Computed values

CsB3Se5 in P212121, #19
functional: r2SCAN+rVV10
bulk modulus: 14 GPa

YTc2 in C2/c
functional: r²SCAN
bulk modulus: 153 GPa

PtAl3O6H2 in P-3m1, #164
functional: r²SCAN
bulk modulus: 221 GPa

Y2AlTeSeBr5 in C2, #5
functional: r²SCAN
bulk modulus: 10 GPa

scheelite-type yttrium orthovanadate
functional: r2SCAN+rVV10
bulk modulus: 160 GPa
observed: bulk modulus = 138 GPa (powder, high-pressure XRD)

Mg4GaB4N in P-3m1, #164
functional: r²SCAN
bulk modulus: 103 GPa

ZnBeSi2N4 in I-4, #82
functional: r²SCAN
bulk modulus: 224 GPa

Zn7Ga24O4N26 in Imm2, #44
functional: r²SCAN
bulk modulus: 81 GPa

SrRh3B2 in P6/mmm, #191
functional: r²SCAN
bulk modulus: 197 GPa

orthorhombic Sr2Si in Pnma
functional: r²SCAN
bulk modulus: 31 GPa

Tc4Os4CN in P-6m2, #187
functional: PBEsol
bulk modulus: 402 GPa

Bi2FeGaO6 in Pc, #7
functional: r2SCAN+U
bulk modulus: 112 GPa

LiZr3TaN6 in C2
functional: r²SCAN
bulk modulus: 192 GPa

NaCoRh2O5 in Cmcm, #63
functional: r2SCAN+U
bulk modulus: 150 GPa

CIPS (CuInP2S6) in Cc
functional: r2SCAN+rVV10
bulk modulus: 34 GPa

RaVO3 in P63/mmc, #194
functional: r²SCAN
bulk modulus: 132 GPa